DFT results

At the LDA level, the (11-20) surface of zinc(II) selenide [R3m, #160] (6.0 Å film) (remark: doubtful: it includes the strain energy of another functional's geometry) shows a surface energy of 0.57 J/m². In experiments on ZnSe (F-43m), the surface energy is 0.6 J/m² ((110) face, fracture energy, fracture experiments).

At the GGA-PBEsol level, the (101) surface of cristobalite-type germanium oxide [P4_12_12, #92] (12.3 Å film) shows an ionization potential of 8.42 eV.

At the HSEsol level, CsPo [P63/mmc] shows a computed band gap of 0.00 eV.

According to GGA-PBEsol, Bi replacing Te in Cs2Mn3Te4 [Ibam, #72] (1 in 16) (remark: not the ground state; doubtful: it relaxed to a cell whose proportions differ from the given one's by over 8%) has a net spin moment of the cell of 55.5 μB and a largest spin moment on one atom of 4.321 μB.

According to MACE-MPA-0 (machine-learned potential), Sb replacing Hg in HgSeTe4Zn4 [R3m, #160] (1 in 4) has a substitution energy of 1.09 eV.

According to GGA-PBEsol, a neutral Sn monovacancy (next to 6 S) in a sheet of S7Sn4Te (36-atom cell, from the pure elements) has a formation energy of 3.76 eV.

According to GGA-PBEsol, the (11-20) surface of CCrNW [P3m1, #156] (8.4 Å film) has a density of states within about 0.2 eV of the Fermi level of 0.395 states/eV per atom.

At the r²SCAN level, Sb replacing Ge (site 1 of 5) in Ge5Si2Sn5 [P3m1, #156] (1 in 15) (remark: doubtful) shows a substitution energy of 0.57 eV.

According to r2SCAN+D3(BJ), neutral Te on the Se site (site 2 of 2) in Hf3Se2Te4 [P3m1, #156] (36-atom cell) (remark: doubtful) has a density of states within about 0.4 eV of the Fermi level of 0.153 states/eV per atom.

At the SevenNet-l3i5 (machine-learned potential) level, BeCdMgSe3 [Cc, #9] shows a volume of 24.1 Å³ per atom.

According to GGA-PBEsol, the (0001) surface of NbMo3 [R-3m] (5.5 Å film) has a density of states within about 0.2 eV of the Fermi level of 1.129 states/eV per atom.

According to r2SCAN+SOC, the (100) surface of AgCuLa2 [Pmn2_1, #31] (9.4 Å film) has a work function of 3.12 eV.

According to GGA-PBEsol, N replacing O (site 7 of 8) in Ca2O8Ru3 [P1, #1] (1 in 16) (remark: doubtful) has a substitution energy of 2.46 eV.

At the rVV10 level, Pb replacing Bi (site 1 of 2) in Bi2InSb3Te9 [P3m1, #156] (1 in 6) shows a computed gap between filled and empty levels of 0.000 eV.

At the rMS-RPBEl level, Au replacing Pt in L12 InPt3 [Pm-3m, #221] (1 in 24) shows a density of states within about 0.4 eV of the Fermi level of 0.654 states/eV per atom.

According to r2SCAN+SOC, Cu3GaHf2 [Fmmm, #69] has a density of states within about 0.4 eV of the Fermi level of 0.644 states/eV per atom.

At the r2SCAN+SOC level, YCuP [P-6m2] shows a volume of 17.5 Å³ per atom.

At the r2SCAN+rVV10 level, cementite (triiron carbide) [Pnma, #62] shows a volume of 9.5 Å³ per atom. Experiment gives it a volume of 9.70 Å³/atom (300 K, diffraction).

According to GGA-PBEsol, Li replacing Ni (next to 3 Co and 9 Ni) in Co2FeNi4 [R3m, #160] (6.25% Li) has a density of states within about 0.4 eV of the Fermi level of 1.140 states/eV per atom, a spin polarisation near the Fermi level of -52.92 %, a net spin moment of the cell of 31.77 μB and a largest spin moment on one atom of 2.440 μB.

At the PET-MAD-S 1.6 (machine-learned potential) level, Cu2PdTi2 [P4/nmm, #129] shows a formation energy of -0.31 eV per atom.

According to r²SCAN, neutral Hf on the Ni site in HfNi4Zr [F-43m, #216] (24-atom cell, from the pure elements) has a formation energy of 0.97 eV.

According to r2SCAN+D3(BJ), Sc replacing vanadium in 1T-vanadium(IV) sulfide (1 in 9) has a substitution energy of -1.40 eV.

At the HSE level, Sb replacing Se (site 2 of 2) in CdSeTeZn [I2_12_12_1, #24] (1 in 8) (remark: doubtful: it includes the strain energy of another functional's geometry) shows a substitution energy of 2.24 eV.

According to r²SCAN, a neutral Hf monovacancy in Hf2N2TiZr [Amm2, #38] (24-atom cell) has a mean outward shift of the defect site's first shell of neighbours of 0.059 Å and a largest shift of a host atom of 0.129 Å.